Simulation summary

- (110) K3SbS4 surface (No. 217): r²SCAN (remark: may be polar) γ_surf 0.65 J m⁻²
- TaRu3 (P-6m2): r²SCAN shear modulus G 60 GPa, elastic modulus 169 GPa
- La2SnSe5 (No. 55): r2SCAN+rVV10 calculated density 6.44 g/cm3, decomposition energy (negative if stable) -14 meV atom⁻¹, E_coh 4.85 eV/atom, electronic density of states at the Fermi level N(EF) 0.05 per eV per atom [observed: La2SnSe5 (tetragonal): density 6.23 g/cm³]
- BaAl2C2 (No. 164): r²SCAN calculated density 4.68 g/cm3, decomposition energy (negative if stable) 141 meV atom⁻¹, E_coh 4.97 eV/atom, electronic density of states at the Fermi level N(EF) 0.09 per eV per atom
- NaYMgWO6 (No. 4): HSE theoretical electronic band gap 5.08 eV
- Sr4Mn3O10 (Cmce): r2SCAN+U (remark: the crystal is unstable) energy cost of O2 loss 3.86 eV per molecule
- Ba4P2O (No. 139): HSE theoretical direct gap Eg^dir 1.30 eV
- (101) Mn3Ga4 surface (No. 12): r²SCAN γ_surf 1.14 J m⁻²
- Nb2FeB2 (P4/mbm): r²SCAN E_form -0.67 eV/atom
- NbCrAl (No. 38): PBEsol+DMFT at 600 K with a fixed double counting magnetic-ion share of the DMFT DOS at the gap edge where that share is smaller (0 if gapless or if a wide band sets the gap) 0.00 %, average long-lived magnetic moment of the Cr atoms from DMFT 0.58 Bohr magnetons
- (02-21) mu-Mo6Fe7 surface: r²SCAN γ_surf 2.77 J m⁻²
- Co4SnS8 (F-43m): r²SCAN theoretical electronic band gap 0.80 eV
- Cu2ZnSiTe2Se2 (C2): HSE Heyd–Scuseria–Ernzerhof (HSE06) bulk modulus B 58 GPa, shear modulus (HSE06) 28 GPa, HSE06 Young's modulus 72.3 GPa
- NaGaP (C2/m): AFQMC on cohesion (with the RPA's size correction) AFQMC cohesive energy 3.00 eV/atom, fraction of the cohesive energy due to electron correlation 48 %
- KEr2CuSe4 (No. 63): r²SCAN volume 25.0 Å³/atom [observed: volume 24.69 Å³/atom (diffraction)]
- Ti2AlB6 (No. 191): the RPA on formation and cohesion (on r2SCAN's orbitals) (remark: from hcp Ti) formation energy from exact exchange plus RPA correlation (EXX+RPA) -0.685 eV/atom